DFT results

* Sc6WO12 (No. 148), at the lattice parameters of Ti6WO12: DFT-PBEsol lowest optical phonon at the zone centre (negative if imaginary) 144.6 cm⁻¹
* Y2BiO2 (I4/mmm), +4.5% uniaxial strain along [100], other dimensions held: DFT-HSE06 lowest optical phonon at the zone centre (negative if imaginary) 47.89 cm⁻¹
* H (No. 194), at a pressure of 2 GPa: sX-LDA lowest optical phonon at the zone centre (negative if imaginary) -267.1 cm⁻¹
* AuGaSe2 (No. 115), at the lattice parameters of AgGaSe2: DFT-r2SCAN lowest optical phonon at the zone centre (negative if imaginary) -41.20 cm⁻¹
* AgCuCdSnSeS3 (No. 1), -3% isotropic strain within the (010) plane: DFT-PBEsol lowest optical phonon at the zone centre (negative if imaginary) 38.71 cm⁻¹
* Mo3RuN4 (No. 164): DFT-PBEsol lowest optical phonon at the zone centre (negative if imaginary) 60.07 cm⁻¹
* Cu3Sc3SiSe8 (No. 81): DFT-HSE06 lowest optical phonon at the zone centre (negative if imaginary) 39.97 cm⁻¹
* ZrHf3CN3 (Amm2): DFT-PBEsol lowest optical phonon at the zone centre (negative if imaginary) 114.9 cm⁻¹, electron-phonon coupling constant λ 0.524, electrons' mean free path at 300 K 7.766 nm
* CdZnSe2 (No. 26): HSE12s lowest optical phonon at the zone centre (negative if imaginary) 40.34 cm⁻¹
* CdPdAu6 (No. 139), at a pressure of 6 GPa: DFT-r2SCAN lowest optical phonon at the zone centre (negative if imaginary) 57.46 cm⁻¹
* TaCu2Al3 (No. 123): vdW-DF2 lowest optical phonon at the zone centre (negative if imaginary) 70.09 cm⁻¹
* chalcopyrite LiInSe2 (No. 122): DFT-r2SCAN lowest optical phonon at the zone centre (negative if imaginary) 65.16 cm⁻¹, mean lattice thermal conductivity at 300 K 6.864 W/(m K), lattice thermal conductivity across the c axis at 300 K 6.237 W/(m K), lattice thermal conductivity along the c axis at 300 K 8.120 W/(m K), mean lattice thermal conductivity at 300 K with a single isotope of each element 7.031 W/(m K) [experimental value: LiInSe2 (Pna21): thermal conductivity = 4.9 W/(m K) (295 K)]